HSE03 gives a (110)-oriented ordered PbS0.5Se0.5 surface (P4/mmm, tetragonal) (11.9 Å film) a theoretical minimum vertical band gap of 1.299 eV. In the lab, bulk PbS0.5Se0.5 (alloy, Fm-3m) shows a band gap of 0.33 eV (300 K).

optB86b-vdW gives an atomically thin sheet of r-boron nitride (2 layers) a theoretical minimum vertical band gap of 4.525 eV. As measured, BN (hexagonal (layered), P63/mmc) has a smallest direct gap of 6.42 eV (film, 300 K, photocurrent excitation spectroscopy).

PBE gives the lutetium gallium oxide LuGaO3 (R3c, rhombohedral) a theoretical minimum vertical band gap of 3.185 eV.

r2SCAN predicts that the (010) face of indium gallium arsenide In5GaAs6 (Cm, monoclinic) (13.0 Å film) has a theoretical minimum vertical band gap of 0.768 eV.

HSE06@PBE gives an atomically thin sheet of ordered W0.5Mo0.5S2 (Cm, monoclinic) (1 layer) a theoretical minimum vertical band gap of 2.286 eV. Measurements on bulk W0.5Mo0.5S2 (alloy, 2H, P63/mmc) find a smallest direct gap of 1.94 eV (80 K, reflectance spectroscopy).

r2SCANh predicts that a (11-20)-oriented 3R-copper indium oxide surface (9.9 Å film) has a theoretical minimum vertical band gap of 1.221 eV.

r2SCAN predicts that a (11-20)-oriented AlBAs2 surface (R3m, rhombohedral) (9.3 Å film) has a theoretical minimum vertical band gap of 1.114 eV.

HSE06@PBE gives the (11-20) surface of NaLiCl2 (R-3m) (11.3 Å film) a theoretical minimum vertical band gap of 6.026 eV.

HSE06@PBE predicts that an atomically thin sheet of ZrSSe (P3m1, trigonal) (3 layers) (remark: doubtful: differences from other cells or methods may come from unequal k-meshes, smearings or other settings) has a theoretical minimum vertical band gap of 2.193 eV.

PBE gives a (110)-oriented β-silicon carbide surface (7.7 Å film, hydrogen-capped) a theoretical minimum vertical band gap of 2.183 eV. Experimentally, bulk SiC (3C, F-43m) has a smallest direct gap of 6.0 eV (298 K).

PBE predicts that the (11-20) face of gallium aluminum arsenide GaAl2As3 (P3m1, trigonal) (8.0 Å film) has a theoretical minimum vertical band gap of 1.397 eV.

HSE06@PBE gives an atomically thin sheet of ordered In0.75Ga0.25Se (Cm, monoclinic) (2 layers) a theoretical minimum vertical band gap of 1.703 eV.

HSE06@PBE predicts that thallium gallium disulfide (P3m1, trigonal) has a theoretical minimum vertical band gap of 0.959 eV. Measurements on TlGaS2 (monoclinic, C2/c) find a smallest direct gap of 2.62 eV (single crystal, low temperature, exciton peak plus estimated exciton binding energy, exciton absorption).

HSE06 gives ordered AlP0.5Sb0.5 (R3m, rhombohedral) a theoretical minimum vertical band gap of 1.119 eV.

r2SCAN predicts that a (11-20)-oriented ordered Cd0.5Zn0.5Se surface (R3m, rhombohedral) (8.3 Å film) has a theoretical minimum vertical band gap of 2.038 eV. As measured, bulk Cd0.5Zn0.5Se (alloy, F-43m) has a band gap of 2.1 eV (experimental value quoted from Adachi's 2009 compilation).

LDA gives the (010) surface of alpha-HGaO2 (Pnma) (7.4 Å film) a theoretical minimum vertical band gap of 2.490 eV. In the lab, HGaO2 (α, orthorhombic, Pnma) shows an optical gap of 5.27 eV (direct allowed, sol-gel film on quartz annealed at 300 C, UV-VIS absorption).

HSE06 gives a (100)-oriented tetragonal magnesium hydride surface (11.2 Å film) a theoretical minimum vertical band gap of 4.675 eV.

PBE0@PBE gives monoclinic zirconia (P2_1/c, monoclinic) a theoretical minimum vertical band gap of 6.375 eV. Measurements on it find a smallest direct gap of 5.3 eV (monoclinic, electron energy loss spectroscopy).

HSE06@PBE predicts that the hafnium tin oxide HfSnO4 (Cmmm, orthorhombic) has a theoretical minimum vertical band gap of 4.179 eV.

LDA predicts that a (100)-oriented ordered CdS0.6Se0.4 surface (I-4m2, tetragonal) (6.3 Å film) has a theoretical minimum vertical band gap of 1.599 eV.

HSE06 predicts that the (100) face of silver copper chloride AgCu2Cl3 (I-4m2, tetragonal) (7.5 Å film) has a theoretical minimum vertical band gap of 2.304 eV.

HSE06@PBE gives a (11-20)-oriented TlBiSeTe surface (R3m, rhombohedral) (4.4 Å film) a theoretical minimum vertical band gap of 1.847 eV.

HSE06 predicts that the (10-10) surface of SnPb2SeTe2 (P-3m1) (7.7 Å film) has a theoretical minimum vertical band gap of 1.116 eV.

PBE gives the (11-20) surface of BaYbPBr (R3m) (6.7 Å film) (remark: 4f levels left out) a theoretical minimum vertical band gap of 0.755 eV.

LDA gives the (100) face of stishovite (silica) (8.4 Å film) a theoretical minimum vertical band gap of 4.591 eV. As measured, bulk SiO2 (P42/mnm) has an optical gap of 8.75 eV (single crystal, 290 K, optical absorption threshold).

HSE06 gives the (11-20) surface of In2GaPAs2 (P3m1) (4.2 Å film) a theoretical minimum vertical band gap of 2.496 eV.

PBEsol+D3 predicts that a (11-20)-oriented Cd3Hg2S4Se surface (R3m, rhombohedral) (4.2 Å film) has a theoretical minimum vertical band gap of 1.941 eV.

PBE0@PBE predicts that the (100) surface of Ga2Al3As5 (Imm2) (8.1 Å film) has a theoretical minimum vertical band gap of 2.443 eV.

HSE06 gives a (11-20)-oriented ordered AlP0.2As0.8 surface (R3m, rhombohedral) (4.0 Å film) a theoretical minimum vertical band gap of 2.868 eV.

HSE06@PBE predicts that an atomically thin sheet of ordered GaSe0.5S0.5 (R3m, rhombohedral) (1 layer) has a theoretical minimum vertical band gap of 3.195 eV.

LDA predicts that ordered Ge0.5Si0.5O2 (Cmmm, orthorhombic) has a theoretical minimum vertical band gap of 2.915 eV.

PBE+D2 predicts that beta-zirconium nitride iodide has a theoretical minimum vertical band gap of 1.785 eV.